- manganese sulphate in Cmcm: MS2 Mn spin magnetic moment m_s 4.17 μ_B [experiment: ordered moment 4.8 μB (orthorhombic, for Mn, 4.2 K)]
- rhodochrosite (MnCO3) in R-3c: B3LYP Mn spin magnetic moment m_s 4.32 μ_B [experiment: ordered moment 5 μB (calcite, for Mn)]
- terbium manganite in Pnma: AM05 (remark: 4f moments left out) Mn spin magnetic moment m_s 2.96 μ_B [experiment: ordered moment 3.95 μB (for Mn, the largest moment in an elliptical cycloid, at 12 K, by neutron diffraction, on a powder)]
- mullite-type BiMn2O5: rev-vdW-DF2 Mn spin magnetic moment m_s 2.96 μ_B
- Heusler Rh2MnGe in Fm-3m: PBEsol Mn spin magnetic moment m_s 3.42 μ_B
- higher manganese silicide Mn15Si26: optB88-vdW Mn spin magnetic moment m_s 0.12 μ_B
- perovskite rubidium manganese trifluoride: r²SCAN+D3 Mn spin magnetic moment m_s 4.21 μ_B
- BiMnO3 in C2/c: revPBE Mn spin magnetic moment m_s 3.38 μ_B [experiment: BiMnO3 (monoclinic perovskite, C2): ordered moment 3.2 μB (for Mn, 20 K, neutron powder diffraction)]
- manganese germanium phosphide in I-42d: PBE Mn spin magnetic moment m_s 3.43 μ_B
- C14 ScMn2 in P63/mmc: AM05 Mn spin magnetic moment m_s 0.00 μ_B
- manganese aluminum oxide spinel: PBE0 Mn spin magnetic moment m_s 4.01 μ_B [experiment: ordered moment 3.58 μB (spinel, for Mn, 4.2 K, tetrahedral site, inversion 0.042, not corrected for inversion, neutron diffraction)]
- spinel MnCr2S4 in Fd-3m: PBE+U Mn spin magnetic moment m_s 4.31 μ_B, Cr spin magnetic moment m_s 3.01 μ_B [experiment: ordered moment 4.7 μB (powder, for Mn, 4.2 K, neutron diffraction), ordered moment 3 μB (powder, for Cr, 4.2 K, neutron diffraction)]
- pyrite-type manganese diselenide: MS2 Mn spin magnetic moment m_s 4.26 μ_B [experiment: ordered moment 5 μB (pyrite, for Mn)]
- Mn3Ta2O8 in I4_1/a: rev-vdW-DF2 Mn spin magnetic moment m_s 4.06 μ_B
- Cs2KMnF6 in Fm-3m: HSE06 Mn spin magnetic moment m_s 3.30 μ_B
- zinc manganese oxide in I4_1/amd: vdW-DF2 Mn spin magnetic moment m_s 3.13 μ_B
- Mn3Sn in P6_3/mmc: BLYP Mn spin magnetic moment m_s 2.86 μ_B [experiment: ordered moment 3 μB (for Mn, by neutron diffraction)]
- pyrite-type manganese ditelluride in Pa-3: rVV10 Mn spin magnetic moment m_s 3.42 μ_B [experiment: ordered moment 5 μB (pyrite, for Mn)]
- Heusler Mn2VGa: vdW-DF2 Mn spin magnetic moment m_s 1.42 μ_B, V spin magnetic moment m_s 0.80 μ_B [experiment: ordered moment -1.28 μB (for Mn, 295 K, neutron diffraction at room temperature), ordered moment 0.7 μB (for V, with roughly 8% anti-site disorder, at 6 K, by neutron diffraction)]
- h-lutetium manganite in P6_3cm: HSE06 Mn spin magnetic moment m_s 3.24 μ_B [experiment: ordered moment 3.7 μB (hexagonal, for Mn, 4.2 K)]
- α-manganese monoarsenide: PBE0 Mn spin magnetic moment m_s 4.19 μ_B, As spin magnetic moment m_s 0.27 μ_B [experiment: ordered moment 3.3 μB (for Mn, at 4 K, by neutron diffraction), ordered moment 0.23 μB (NiAs type, for As, induced, antiparallel to Mn moment, neutron diffraction)]
- manganese(II) titanate-I: r²SCAN Mn spin magnetic moment m_s 4.06 μ_B [experiment: ordered moment 4.55 μB (for Mn, at 4.2 K, by neutron diffraction)]
- half-Heusler MnIrSn: optB86b-vdW Mn spin magnetic moment m_s 3.47 μ_B
- hexagonal holmium manganite in P6_3cm: revPBE (remark: 4f moments left out) Mn spin magnetic moment m_s 3.10 μ_B [experiment: ordered moment 3.1 μB (for Mn, 2 K, neutron powder diffraction)]